Calculated properties

Formula & Space group & Case & experiment & Method & Volume per atom [Å3/atom] \\
\hline
TiPtS2Se2 & P3m1 & - & - & HSE06+D3(BJ) & 19 \\
BaTiF6 & R-3m & - & - & r2SCAN+SOC & 14 \\
Ba4BiAsO8 & Cmmm & -1.5% uniaxial strain along [100] & - & r2SCAN+D3(BJ)+SOC & 16 \\
Zn3S2Te & I-4m2 & - & - & PET-OMat-S (machine-learned potential) & 23 \\
NbPt2SSe5 & P3m1 & - & - & r2SCAN+rVV10 & 22 \\
Al8Ga & I4/mmm & - & - & PET-MAD-S 1.6 (machine-learned potential) & 16 \\
α-MoB & - & - & volume 10.23 Å³/atom (diffraction) & MACE-MPA-0 (machine-learned potential) & 10 \\
ordered In0.2Ga0.8P & I-4m2 & - & - & vdW-DF-cx & 21 \\